When Ag₅Cl₂PS₄ (Amm2) is calculated with DD-r2SCANH with spin-orbit coupling, the computed VBM–CBM gap is 3.05 eV. Experimentally, it has an optical gap of 2.71 eV (at room temperature, by diffuse reflectance).
We ran r2SCAN+rVV10 on AgSb5S8 (P-1) and found that its computed VBM–CBM gap is 0.97 eV.
When MgGeO3 (Pbca) is calculated with HSE, the computed VBM–CBM gap is 4.99 eV. Experiment gives it an optical gap of 5.68 eV (polycrystal, 295 K, diffuse reflectance).
We ran HSE on Br₂ClLi₃ (Cmc2₁) and found that its computed VBM–CBM gap is 6.45 eV.
When BaMg₂Sb₂ (P-3m1) is calculated with HSE, the computed VBM–CBM gap is 1.36 eV.
We ran HSE06+D3 on delta-NOTa and found that its computed VBM–CBM gap is 2.62 eV. In experiments on NOTa (P21/c), the optical gap is 2.4 eV (at an unstated temperature, by diffuse reflectance).
When pyrochlore Ge₂O₇Sc₂ is calculated with DD-r2SCANH with spin-orbit coupling, the computed VBM–CBM gap is 6.49 eV.
We ran HSE on GeO₄S (Pnma) and found that its computed VBM–CBM gap is 6.03 eV.
We ran HSE06+D3 on Br₂CSc₂ (P-3m1) and found that its computed VBM–CBM gap is 1.42 eV.
When F₆Mg₂Sr (P-31m) is calculated with HSE, the computed VBM–CBM gap is 9.38 eV.
We ran HSE on Na3POS3 (Cmc21) and found that its computed VBM–CBM gap is 4.14 eV.
When In2SiF6 (P-3m1) is calculated with G0W0 with spin-orbit coupling, the computed VBM–CBM gap is 6.48 eV.
We ran HSE on Sc2MoO6 (P312) and found that its computed VBM–CBM gap is 3.52 eV.
We ran HSE on AgO₃Ta (P4/mbm) and found that its computed VBM–CBM gap is 3.33 eV.
We ran HSE on AlPS₂Zn₂ (Imm2) and found that its computed VBM–CBM gap is 3.38 eV.
When Na2(NO3)(OH) (P1) is calculated with HSE, the computed VBM–CBM gap is 4.05 eV.
When BiAl2Te2 (P-3m1) is calculated with r2SCAN+D4, the computed VBM–CBM gap is 0.37 eV.
We ran HSE on AlCsO₂ (Immm) and found that its computed VBM–CBM gap is 5.34 eV.
We ran HSE on AsPRu (P2₁/c) and found that its computed VBM–CBM gap is 1.01 eV. Experimentally, AsPRu (phase not stated) has an optical gap of 0.8 eV (298 K, approximate, sintered powder, diffuse reflectance).
We ran r²SCAN on BaK₄P₂S (I4/mcm) and found that its computed VBM–CBM gap is 0.61 eV.
When α-BrNTi (Pmmn) is calculated with HSE, the computed VBM–CBM gap is 1.57 eV.
We ran HSE on AcCs₂LaO₄ (P-3m1) and found that its computed VBM–CBM gap is 4.08 eV.
We ran GW (G₀W₀@r2SCAN) on Lu3GaO6 (R-3) (start: r²SCAN) and found that its computed VBM–CBM gap is 6.22 eV.
When CCaFKO₃ (P-6m2) is calculated with HSE, the computed VBM–CBM gap is 6.17 eV.